VZrTi2N2 [Amm2]; PET-OMAD-S (machine-learned potential); compression modulus 208 GPa
TaTiN$_2$ [P$\bar{6}$m2, #187]; PBEsol; stiffness matrix element C13 162.1 GPa; stiffness matrix element C33 657.4 GPa; stiffness matrix element C44 130.9 GPa; ħω_p (directional average) 4.490 eV; ω$_p$ (basal plane) 3.515 eV; unscreened plasma frequency along c 5.981 eV
WNb [Pm$\bar{3}$m, #221], superlattice, 1/1 stacking; r2SCAN; intrinsic resistivity at 300 K 4.7 micro-ohm cm
YCu [Pm-3m]; PBE; enthalpy of formation -0.26 eV atom⁻¹ [observed: formation enthalpy -39 kJ/mol]
LaZn [R-3m]; PBEsol; calculated electronic band gap 0.00 eV [observed: LaZn (B2, Pm-3m): band gap 0 eV (a metal, no gap)]
ordered Sc$_{0.5}$Al$_{0.5}$N [P$\bar{4}$m2, #115], (001) plane strained biaxially by +2%, remaining dimensions unchanged; PBEsol; strain energy E$_s$ 10.25 meV/atom; average of the two in-plane principal stresses (tension taken as positive) 6.660 GPa
O3-NaRhO2 [R-3m], -3% biaxial strain in the (0001) plane; revPBE; average volume per atom 11.1 Å³ per atom [observed: unstrained NaRhO2 (R-3m): volume 10.75 Å³/atom (diffraction)]
alane (AlH$_3$) [R$\bar{3}$c, #167], under an applied pressure of 4.5 GPa; PBEsol; length of lattice vector a 4.176 Å; c 11.56 Å; crystallographic density D$_x$ 1.712 g/cm^3; avg. NN distance r$_{NN}$ 1.707 Å; smallest first-neighbour distance of aluminum 1.707 Å; largest Al–ligand distance in the first coordination shell 1.707 Å [observed: AlH3 (R-3c) at ambient pressure: a = 4.449, c = 11.804 Å (powder), density 1.48 g/cm³]
ordered In$_{0.5}$Ga$_{0.5}$O [R$\bar{3}$m, #166]; PET-OMAD-S (machine-learned potential) (remark: without LO-TO splitting); top zone-centre optical mode 592 cm⁻¹
Nb$_2$TaC$_3$ [P$\bar{3}$m1, #164]; r2SCAN (remark: without LO-TO splitting); top zone-centre optical mode 656 cm⁻¹
magnesium aluminate spinel [Fd$\bar{3}$m, #227]; PBEsol; lowest optical phonon frequency at Γ (imaginary shown as negative) 254.3 cm⁻¹; mean κ$_{lat}$ (T = 300 K) 34.07 W/(m K); directionally averaged lattice thermal conductivity at 300 K without isotope scattering 34.49 W/(m K) [observed: thermal conductivity 15.1 W/(m K) (spinel, ceramic)]
Li2O [Fm-3m], +2.4% biaxial strain in the (111) plane; PET-OMat-S (machine-learned potential); average volume per atom 8.5 Å³ per atom [observed: unstrained Li2O (Fm-3m): volume 8.23 Å³/atom (diffraction)]